DFT results

With DFT (r2SCAN), we obtain for B2 CdAu (No. 221) an average DOS within approximately ±0.2 eV of the Fermi level of 0.242 states/eV per atom and an avg. Fermi velocity vF of 15.89 10⁵ m/s. Calculations on tetragonal LiBO2 with DFT (PBE) yield a formation enthalpy of -2.4 eV/atom. Experimentally, LiBO2 (P21/c) has a formation enthalpy of -1019.2 kJ/mol (298.15 K). With DFT (PBEsol), we obtain for monoclinic RuCoB2 (No. 11) an avg. NN distance at the Ru site (7 neighbors) of 2.224 Å. Calculations on orthorhombic MnCuF4 (No. 65) (with the lattice vectors of MnFeF4) with RPBE yield an average DOS within approximately ±0.2 eV of the Fermi level of 0.436 states/eV per atom, a spin polarization near EF of 100 % and a largest single-site spin moment (m_max) of 3.748 Bohr magnetons. Calculations on tetragonal CdZnO2 (No. 115) (+2.4% biaxial strain parallel to (001)) with DFT (PBEsol) yield a cell volume per atom of 14 Å³ per atom. With SevenNet-l3i5 (machine-learned potential), we obtain for hcp Co (-3% biaxial strain parallel to (0001)) an energy difference ΔE with respect to the unstrained lattice of 11.51 meV per atom and a ⟨σ∥⟩ (tension positive) of -6.292 GPa. With DFT (r2SCAN), we obtain for tetragonal Ba8As4OH2 (No. 139) a me* of 0.29 m0. With DFT (PBE), we obtain for Heusler Co2FeSi a formation enthalpy of -0.4 eV/atom. In the lab, it shows a formation enthalpy of -154 kJ/mol (powder, 298 K, high-temperature direct synthesis calorimetry).